DFT results

Compound  Space group  Case  Functional  Result  experiment
PbGeTeO6  P312, #149  -  RPA@r2SCAN  formation energy -1.48 eV/atom  -
PrRbTe2  R-3m, #166  -  PBEsol+U+SOC  net magnetic moment 0.48 μB/atom  -
β-brass (ZnCu)  Pm-3m, #221  -  DFT-LDA  density of states within about 0.2 eV of the Fermi level 0.231 states/eV per atom; mean Fermi velocity 13.27 10⁵ m/s  -
PdSr5  P4/mmm, #123  -  r2SCAN meta-GGA  volume 44.3 Å³/atom  -
AlInSbAs  Pmm2, #25  -  HSE06@PBE  theoretical smallest direct gap 0.711 eV  -
NpCuPO  P4/nmm  -  OFR2  density of states within about 0.2 eV of the Fermi level 0.801 states/eV per atom; spin polarisation near the Fermi level 93.50 %; largest spin moment on one atom 3.147 μB  -
CoRhSr2Si2  P-4m2, #115  (001) in-plane biaxial strain of +2.4%  GGA-PBEsol  density of states within about 0.2 eV of the Fermi level 0.620 states/eV per atom; mean in-plane stress, positive in tension 3.083 GPa  -
GaNa4Cl5  C2/m, #12  (001) in-plane biaxial strain of +2%  SevenNet-l3i5 (machine-learned potential)  energy relative to the unstrained cell 2.521 meV/atom; mean in-plane stress, positive in tension 0.806 GPa  -
In2Ga3AlAs6  C222  +1.5% biaxial strain in the (001) plane  GW (G0W0 from HSE06)  theoretical band gap 1.13 eV  -
kesterite Cu2ZnGeS4  I-4  -1% uniaxial strain along [110]  r2SCAN meta-GGA  lattice constant a 5.280 Å; lattice constant c 10.59 Å; density 4.428 g/cm³; mean distance to the nearest neighbour 2.269 Å; shortest distance from Cu to its first shell of neighbours 2.278 Å; longest distance from Cu to its first shell of neighbours 2.301 Å  unstrained Cu2ZnGeS4 (I-4): a = 5.342, c = 10.51 Å (X-ray diffraction); unstrained Cu2ZnGeS4 (orthorhombic wurtz-stannite, Pmn21): density = 4.35 g/cm³ (calculated from X-ray cell)
Zn2MgTe3  Imm2, #44  -  HSE06 hybrid DFT  density 4.878 g/cm³; mean distance to the nearest neighbour 2.681 Å  -
YAgSeTe  R-3m  -  r2SCAN meta-GGA  mean electron effective mass 0.56 m_e  -
gamma′-trinickel aluminide  Pm-3m, #221  +2% biaxial (001) strain at constant perpendicular cell length  OFR2  net magnetic moment 0.20 μB/atom  unstrained Ni3Al (Pm-3m): saturation moment per atom = 0.0563 μB (magnetization measurement)
PbSi5Ge6  P3m1, #156  external pressure of 1.5 GPa  r2SCAN meta-GGA  lattice constant a 3.949 Å; lattice constant c 19.85 Å; density 4.853 g/cm³; mean distance to the nearest neighbour 2.414 Å; shortest distance from Ge to its first shell of neighbours 2.376 Å; longest distance from Ge to its first shell of neighbours 2.606 Å  -
TaVSSe3  P3m1  on the lattice of TaSnSSe3  DFT-LDA  density of states within about 0.2 eV of the Fermi level 0.706 states/eV per atom; spin polarisation near the Fermi level 41.51 %; largest spin moment on one atom 1.164 μB  -
C22H18Cl2N2Pd  P-1, #2  external pressure of 6 GPa  r2SCAN+D3(BJ)  lattice constant a 6.085 Å; lattice constant b 6.319 Å; lattice constant c 10.01 Å; density 2.213 g/cm³; mean distance to the nearest neighbour 1.191 Å; shortest distance from Pd to its first shell of neighbours 1.997 Å  C22H18Cl2N2Pd (P-1): a = 6.586, b = 7.314, c = 10.724 Å (single crystal, 200 K, single-crystal X-ray diffraction, on the paper's own axes)